ZnIn2SnP4 (I-4) | hybrid DFT (HSE06) | calculated E_g (direct): 1.46 eV
NdScO3 (Pnma) | DFT (r2SCAN) (remark: 4f moments left out) | magnetic moment: 0.00 Bohr magnetons per atom
TaMn3 (P3m1, trigonal), j: 1.2, double counting: fixed, bands: r2scan, kelvin: 600, wavelength: 5000 | r2SCAN+DMFT at 600 K with J = 1.2 eV and a fixed double counting, paramagnetic, from the conductivity under 0.5 eV | plasma energy from the DMFT conductivity integrated up to 0.5 eV: 3.92 eV
Li2HgGeO4 (I-42m, tetragonal) | DFT (r2SCAN) | bulk modulus K: 80 GPa
Ag2HgSiTe4 (I-4, tetragonal), temperature: 300 | DFT-PBEsol | lattice thermal conductivity κ_l parallel to c at T = 300 K from Boltzmann transport calculations with the PBEsol functional: 0.69 W m⁻¹ K⁻¹
Mn3AlC (Pm-3m, cubic) | DFT (r2SCAN) | rigidity modulus: 79 GPa | modulus of elasticity: 193 GPa
Hg2CdSe2S(110) surface (Cmc2_1, orthorhombic) | r2SCAN+rVV10 | specific surface energy: 0.33 J/m2
Ti4GaC3 MAX phase | DFT (r2SCAN) | magnetic moment: 0.00 Bohr magnetons per atom
baddeleyite-type ScOF | hybrid DFT (HSE06) | calculated E_g (direct): 6.59 eV | volumetric mass density: 3.86 g/cm3 | signed distance to the hull of all other phases (positive above): -11 meV per atom
MgZrO3 (R-3), (01-15) surface | DFT (r2SCAN) | specific surface energy: 1.27 J/m2
TlZrF5 (P21/c) | r2SCAN+rVV10 | magnetic moment: 0.00 Bohr magnetons per atom
Cd2SeS (P3m1, trigonal) | perturbation theory (r2SCAN) | high-frequency dielectric constant used as input to AMSET: 5.9
HgInGa3As4S (R3m, rhombohedral) | r2SCAN+rVV10 | volumetric mass density: 5.88 g/cm3 | signed distance to the hull of all other phases (positive above): 41 meV per atom | cohesive energy: 3.16 eV per atom
Rh2O3(II)-type Al2O3 | DFT (r2SCAN) | r2SCAN phonon thermal conductivity in the a direction at 300 K from Boltzmann transport theory: 19.54 W m⁻¹ K⁻¹ | b-axis lattice thermal conductivity at 300 K from the Boltzmann transport equation with r2SCAN: 23.37 W m⁻¹ K⁻¹ | κ_L along c at 300 K (r2SCAN-BTE): 19.73 W m⁻¹ K⁻¹ | cutoff MFP giving half of the total lattice thermal conductivity at 300 K by the BTE with the r2SCAN meta-GGA: 30.2 nm | Γ_4ph/Γ_total of heat-carrying phonons at 300 K (r2SCAN, BTE): 3.0 % | r2SCAN-BTE phonon thermal conductivity at 300 K, maximised over all directions: 23.37 W m⁻¹ K⁻¹ [expt.: Al2O3 (R-3c): thermal conductivity = 37.7 W/(m K) (in the basal plane, 295 K, lock-in micro-thermography); Al2O3 (sapphire, R-3c): thermal conductivity = 0.42 W/(cm K) (single crystal, along c)]
Cr4SiSe8 (F-43m, cubic) | r2SCAN+U | magnetic moment: 0.00 Bohr magnetons per atom
In2GeS (Cmcm, orthorhombic) | r2SCAN+rVV10 | mean atomic volume: 26.6 Å³/atom
Nb2Te (C2/m) | DFT (r2SCAN) | resistivity–mean free path product: 31.1 10⁻¹⁶ Ω m² | product of bulk resistivity and mean free path along the most favourable axis: 27.6 10⁻¹⁶ Ω m² | resistivity scaling figure of merit ρ_0 × λ (worst axis): 40.3 10⁻¹⁶ Ω m² | transport spin polarisation P_t (negative for minority spin): 0.00 %
CdAlSbS (R3m, rhombohedral) | r2SCAN+rVV10 | volumetric mass density: 4.51 g/cm3 | signed distance to the hull of all other phases (positive above): 36 meV per atom | cohesive energy: 3.29 eV per atom
CrB-type VB | DFT (r2SCAN) | product λ⟨ω²⟩ of EPC constant and mean square phonon frequency in r2SCAN, with any SOC correction: 497 meV² | ω_log (r2SCAN, with any SOC correction): 42.7 meV
CsSrBr3 (Pnma, orthorhombic) | DFT (r2SCAN) | heat of formation: -2.29 eV per atom
InSbTe3 (R3m) | AMSET without the carriers' screening of phonons (r2SCAN's bands fitted to HSE06's, with spin-orbit coupling) | thermoelectric power from AMSET for 10¹⁹ electrons/cm³ at 300 K: -248 μV/K | electron POP scattering rate at 300 K (undoped crystal): 26.3 per ps | relative contribution of polar optical phonons to electron scattering in the pure crystal at 300 K: 74 % | σ (AMSET, n_e = 10¹⁹ cm⁻³, T = 300 K): 329 S/cm
Ga2BiP (I-42d, tetragonal) | DFT (r2SCAN) | heat of formation: -0.21 eV per atom
LiTlIn2 (Fm-3m, cubic) | r2SCAN+rVV10 | magnetic moment: 0.00 Bohr magnetons per atom
Ca2Au3In5(001) surface (Cmc2_1, orthorhombic) | r2SCAN+rVV10 | specific surface energy: 1.02 J/m2